DFT results

[LDA] CaZrO3 (R3c, no. 161): average volume per atom = 12.7 Å³/atom [measured: CaZrO3 (Pm-3m): volume 12.99 Å³/atom (diffraction)]
[HSE06] Gd2ScInO (P4/mmm, no. 123) (remark: not the ground state): average volume per atom = 21.3 Å³/atom
[PET-OMAD-S (machine-learned potential)] ordered K2Te0.5Se0.5 (P4/mmm, no. 123): C44 = 8.13 GPa, Poisson's ratio (Voigt–Reuss–Hill average) = 0.275, aggregate compressional wave velocity VP = 3.219 km/s, S-wave velocity of the polycrystalline material = 1.792 km/s, elastic Debye temperature θD = 173.3 K
[r²SCAN] Pd4S (P-421c, no. 114), +3.6% uniaxial strain along [100]: density of electronic states g(E) within roughly 0.2 eV on either side of the Fermi level = 0.522 states/eV per atom, E_strain = 7.742 meV atom⁻¹, uniaxial stress (tension positive) = 4.564 GPa
[LDA] K2CdPbO4 (P2/m, no. 10): min. optical phonon freq. at Γ (imag. as negative) = 82.35 cm⁻¹
[TPSSh] In2Si2O7 (C2/m, no. 12): computed bandgap energy = 4.14 eV
[PBEsol] Ni4AlGe3 (Im-3m): density of electronic states g(E) within roughly 0.4 eV on either side of the Fermi level = 0.419 states/eV per atom, polycrystalline shear modulus in the Voigt-Reuss-Hill approximation = 31.89 GPa, modulus of elasticity (Hill average) = 89.66 GPa, Γ-point frequency of the computational cell's topmost phonon branch = 290.4 cm⁻¹, enthalpy of mixing ΔH_mix from the Pm-3m end members NiAl and NiGe = 2.412 meV atom⁻¹, Poisson's ratio (Voigt–Reuss–Hill average) = 0.406
[LDA] Hf2Zr4Ga3N3 (P1, no. 1) (remark: doubtful: it includes the strain energy of another functional's geometry): enthalpy of mixing ΔH_mix from the R3m end members Hf2GaN and Zr2GaN = -0.596 meV atom⁻¹
[PBEsol] Al2O3 (P63/mmc, no. 194), at 12 GPa (remark: without LO-TO splitting): ω_max(Γ) = 903 cm⁻¹ [measured: Al2O3 (corundum, R-3c) at ambient pressure: highest zone-centre phonon 751 cm⁻¹ (ceramic, Raman backscattering)]
[HSE06] La2AgCu (Amm2, no. 38): min. optical phonon freq. at Γ (imag. as negative) = 65.65 cm⁻¹
[PBEsol] ordered Na1.5Li0.5SrO2 (Cm, no. 8), +1% biaxial strain in the (100) plane: min. optical phonon freq. at Γ (imag. as negative) = 92.04 cm⁻¹, ⟨ε∞⟩ = 3.430, long-wavelength index of refraction (isotropic average) = 1.852
[PBEsol] Co2CuAl (I4/mmm, no. 139): average volume per atom = 11.2 Å³/atom
[PBEsol] Y4RuCo (I422, no. 97): computed bandgap energy = 0.00 eV
[HSE06] Zn2PbO4 (Fd-3m, no. 227): computed bandgap energy = 1.08 eV
[PBEsol] Na2HgSnSe3S (P1): calculated density = 4.483 g/cm^3, average nearest-neighbor distance ⟨dNN⟩ = 2.562 Å, a-axis length = 6.622 Å, b-axis lattice constant = 6.688 Å, unit-cell parameter c = 7.032 Å, average bond length from Se to its 4 closest atoms = 2.741 Å
[PET-OMat-S (machine-learned potential)] Heusler TiFe2Sn (Fm-3m): min. optical phonon freq. at Γ (imag. as negative) = 226.6 cm⁻¹
[PBEsol] CsVSe2 (C2/c, no. 15) (remark: without LO-TO splitting): ω_max(Γ) = 358 cm⁻¹
[r²SCAN+rVV10] YCuOSe (P4/nmm, no. 129): harmonic mean of the directional hole effective masses = 0.648 m_0
[LDA] NaRhS2 (R-3m, no. 166): effective mass of electrons = 0.26 m_0
[r²SCAN+rVV10] K2CdO2 (I4/mmm, no. 139): average volume per atom = 20.8 Å³/atom [measured: K2CdO2 (Pbcn): volume 19.20 Å³/atom (diffraction)]
[PBEsol] Ca4PbTeSe4 (I4/m, no. 87): elastic Debye temperature θD = 270.8 K
[r²SCAN+rVV10] LaNiAl4Ge2 (R-3m, no. 166), -2% biaxial strain in the (0001) plane: computed bandgap energy = 0.00 eV
[PET-OMat-S (machine-learned potential)] ordered AgInSe1.5S0.5 (Pm, no. 6), -1% uniaxial strain along [010]: E_strain = 0.322 meV atom⁻¹, uniaxial stress (tension positive) = -0.368 GPa
[SevenNet-0 (machine-learned potential)] Rb2CsIrO6 (Fm-3m, no. 225) (remark: without LO-TO splitting): ω_max(Γ) = 692 cm⁻¹